Simulation summary

Q: What does DFT (r2SCAN) give for Be2BPN4 in Pc?
A: The bulk modulus is 272 GPa.

Q: What does DFT (r2SCAN) give for cobalt zinc indium nitride (Co12Zn3InN3) in R3m?
A: The bulk modulus is 192 GPa.

Task: estimate the DFT (r2SCAN) result for scandium molybdenum technetium oxide (Sc17Mo3TcO36) in P1.
Answer: bulk modulus 183 GPa

Q: What does r2SCAN+rVV10 give for thallium niobium sulfide (Tl3NbS4) in Fdd2?
A: The bulk modulus is 20 GPa.

Task: estimate the DFT (r2SCAN) result for intermetallic BaY3Pt4 in Pmmn.
Answer: bulk modulus 57 GPa

Q: What does r2SCAN+rVV10 give for niobium vanadium oxide (NbVO5) in Pnma?
A: The bulk modulus is 109 GPa.

Task: estimate the r2SCAN+rVV10 result for Na2Ni2Rh2AlSi3 in P4mm.
Answer: bulk modulus 74 GPa

Q: What does DFT (r2SCAN) give for Sc3Ti3N5 in Cm?
A: The bulk modulus is 204 GPa.

Task: estimate the r2SCAN+rVV10 result for K2MgP2S6 in P21/c.
Answer: bulk modulus 21 GPa

Task: estimate the DFT (r2SCAN) result for calcium lutetium hafnium telluride (Ca2Lu6Hf2Te15) in P-1.
Answer: bulk modulus 24 GPa

Task: estimate the DFT (PBEsol) result for KSc2OTe2 in P4/mmm.
Answer: bulk modulus 43 GPa

When ZrH2 (I4/mmm) is measured, the bulk modulus is 119 GPa (body-centred tetragonal, powder, synchrotron X-ray diffraction in diamond anvil cell).
Q: What does DFT (r2SCAN) give for ε-ZrH2 in I4/mmm?
A: The bulk modulus is 138 GPa.

Q: What does DFT (r2SCAN) give for niobium tungsten carbide (Nb2WC3) in P-62m?
A: The bulk modulus is 311 GPa.

Q: What does DFT (r2SCAN) give for Ba3CaAl8 in Pmma?
A: The bulk modulus is 41 GPa.

Task: estimate the DFT (r2SCAN) result for copper aluminum sulfide (Cu6Al19S32) in Cm.
Answer: bulk modulus 55 GPa

Task: estimate the DFT (r2SCAN) result for Cr2Ti2N5 in C2/m.
Answer: bulk modulus 217 GPa

Q: What does DFT (r2SCAN) give for Ti11Pt3B12C4 in P-3m1?
A: The bulk modulus is 246 GPa.

Q: What does DFT (r2SCAN) give for intermetallic Zr2Co3Sn2 in Pn-3m?
A: The bulk modulus is 138 GPa.

Task: estimate the r2SCAN+rVV10 result for magnesium mercury sulfide (MgHg2S3) in Imm2.
Answer: bulk modulus 61 GPa

Task: estimate the r2SCAN+rVV10 result for zirconium telluride (Zr5Te4) in I4/m.
Answer: bulk modulus 76 GPa

Q: What does DFT (r2SCAN) give for MgSc8SiS10 in P-1?
A: The bulk modulus is 76 GPa.

Task: estimate the DFT (r2SCAN) result for TiP-type ZrP.
Answer: bulk modulus 142 GPa

Q: What does DFT (r2SCAN) give for zirconium gold carbide (Zr9Au4C6) in I4/mmm?
A: The bulk modulus is 186 GPa.

Q: What does r2SCAN+rVV10 give for gold rhodium sulfide (AuRhS2) in P63/mmc?
A: The bulk modulus is 121 GPa.